| Crystal | Space group | observed | Theory | Result |
|---|---|---|---|---|
| ScGa2RhO6 | P21/m | - | Boltzmann equation in the hybrid HSE06 | relative weight of the Wigner coherence term in κ_lat at 300 K (BTE with the HSE06 hybrid functional) 1.15 %; κL anisotropy (max/min) at 300 K from the HSE06 phonon BTE 3.01; lowest principal lattice thermal conductivity (LTC) at 300 K from an HSE06 phonon BTE calculation 14.71 W/(m·K); average phonon linewidth as a percentage of frequency at 300 K from a BTE calculation at the HSE06 level 0.73 %; average lattice thermal conductivity at 300 K (HSE06) 26.9 W/(m·K) |
| Sn₂GeSi | I4̄2d | - | Boltzmann equation in the hybrid HSE06 | relative weight of the Wigner coherence term in κ_lat at 300 K (BTE with the HSE06 hybrid functional) 0.37 %; κL anisotropy (max/min) at 300 K from the HSE06 phonon BTE 1.05; lowest principal lattice thermal conductivity (LTC) at 300 K from an HSE06 phonon BTE calculation 59.80 W/(m·K); mean relative phonon linewidth at 300 K (HSE06) 0.4 %; average lattice thermal conductivity at 300 K from the Boltzmann transport equation (HSE06) 61.89 W/(m·K) |
| Li₅NbO₅ | C2/m | - | Boltzmann equation in the hybrid HSE06 | relative weight of the Wigner coherence term in κ_lat at 300 K (BTE with the HSE06 hybrid functional) 23.44 %; κL anisotropy (max/min) at 300 K from the HSE06 phonon BTE 2.35; smallest principal value of the lattice thermal conductivity tensor at 300 K (HSE06) 2.30 W/(m·K); average phonon linewidth as a percentage of frequency at 300 K from a BTE calculation at the HSE06 level 6.80 %; average lattice thermal conductivity at 300 K from the Boltzmann transport equation (HSE06) 3.41 W/(m·K) |
| NbSbO₅ | Cmcm | - | Boltzmann equation in the hybrid HSE06 | relative weight of the Wigner coherence term in κ_lat at 300 K (BTE with the HSE06 hybrid functional) 3.00 %; κL anisotropy (max/min) at 300 K from the HSE06 phonon BTE 3.08; lowest principal lattice thermal conductivity (LTC) at 300 K from an HSE06 phonon BTE calculation 10.72 W/(m·K); average phonon linewidth as a percentage of frequency at 300 K from a BTE calculation at the HSE06 level 1.50 %; average lattice thermal conductivity at 300 K (HSE06) 20.4 W/(m·K) |
| BaCo₂(AsO₄)₂ (barium cobalt arsenate) | R3̄ | - | Boltzmann equation in the hybrid HSE06 | relative weight of the Wigner coherence term in κ_lat at 300 K (BTE with the HSE06 hybrid functional) 18.00 %; average phonon linewidth as a percentage of frequency at 300 K from a BTE calculation at the HSE06 level 3.70 % |
| CuAuSe₃S | P2₁/m | - | Boltzmann equation in the hybrid HSE06 | relative weight of the Wigner coherence term in κ_lat at 300 K (BTE with the HSE06 hybrid functional) 3.05 %; κL anisotropy (max/min) at 300 K from the HSE06 phonon BTE 3.47; lowest principal lattice thermal conductivity (LTC) at 300 K from an HSE06 phonon BTE calculation 1.41 W/(m·K); average phonon linewidth as a percentage of frequency at 300 K from a BTE calculation at the HSE06 level 2.23 %; average lattice thermal conductivity at 300 K (HSE06) 3.5 W/(m·K) |
| LuCuO₃ | Pnma | - | Boltzmann equation in the hybrid HSE06 | relative weight of the Wigner coherence term in κ_lat at 300 K (BTE with the HSE06 hybrid functional) 4.71 %; HSE06 anisotropy ratio (max/min) of the lattice thermal conductivity at 300 K 2.4; smallest principal value of the lattice thermal conductivity tensor at 300 K (HSE06) 4.02 W/(m·K); mean relative phonon linewidth at 300 K (HSE06) 1.6 %; average lattice thermal conductivity at 300 K from the Boltzmann transport equation (HSE06) 6.40 W/(m·K) |
| paracostibite cobalt sulfoantimonide | - | thermal conductivity 7.86 W/(m K) (polycrystal, 98% dense, 300 K, laser flash with DSC heat capacity) | Boltzmann equation in the hybrid HSE06 | relative weight of the Wigner coherence term in κ_lat at 300 K (BTE with the HSE06 hybrid functional) 0.56 %; κL anisotropy (max/min) at 300 K from the HSE06 phonon BTE 1.32; lowest principal lattice thermal conductivity (LTC) at 300 K from an HSE06 phonon BTE calculation 17.67 W/(m·K); average phonon linewidth as a percentage of frequency at 300 K from a BTE calculation at the HSE06 level 0.32 %; average lattice thermal conductivity at 300 K (HSE06) 20.93 W/(m·K) |
| Zn2SnGeP4 | I-4 | - | Boltzmann equation in the hybrid HSE06 | relative weight of the Wigner coherence term in κ_lat at 300 K (BTE with the HSE06 hybrid functional) 0.00 %; κL anisotropy (max/min) at 300 K from the HSE06 phonon BTE 1.00; lowest principal lattice thermal conductivity (LTC) at 300 K from an HSE06 phonon BTE calculation 32.75 W/(m·K); average phonon linewidth as a percentage of frequency at 300 K from a BTE calculation at the HSE06 level 0.60 %; average lattice thermal conductivity at 300 K (HSE06) 32.8 W/(m·K) |
| CaCuPt2O6 | C2/m | - | Boltzmann equation in the hybrid HSE06 | relative weight of the Wigner coherence term in κ_lat at 300 K (BTE with the HSE06 hybrid functional) 1.33 %; average phonon linewidth as a percentage of frequency at 300 K from a BTE calculation at the HSE06 level 1.21 % |
| GaAlF₆ | Imma | - | Boltzmann equation in the hybrid HSE06 | relative weight of the Wigner coherence term in κ_lat at 300 K (BTE with the HSE06 hybrid functional) 5.27 %; κL anisotropy (max/min) at 300 K from the HSE06 phonon BTE 1.15; lowest principal lattice thermal conductivity (LTC) at 300 K from an HSE06 phonon BTE calculation 8.09 W/(m·K); average phonon linewidth as a percentage of frequency at 300 K from a BTE calculation at the HSE06 level 1.49 %; average lattice thermal conductivity at 300 K (HSE06) 8.8 W/(m·K) |
| BaLaY3Si3O13 | P21 | - | Boltzmann equation in the hybrid HSE06 | relative weight of the Wigner coherence term in κ_lat at 300 K (BTE with the HSE06 hybrid functional) 37.24 %; κL anisotropy (max/min) at 300 K from the HSE06 phonon BTE 1.15; lowest principal lattice thermal conductivity (LTC) at 300 K from an HSE06 phonon BTE calculation 1.27 W/(m·K); mean relative phonon linewidth at 300 K (HSE06) 3.0 %; average lattice thermal conductivity at 300 K from the Boltzmann transport equation (HSE06) 1.38 W/(m·K) |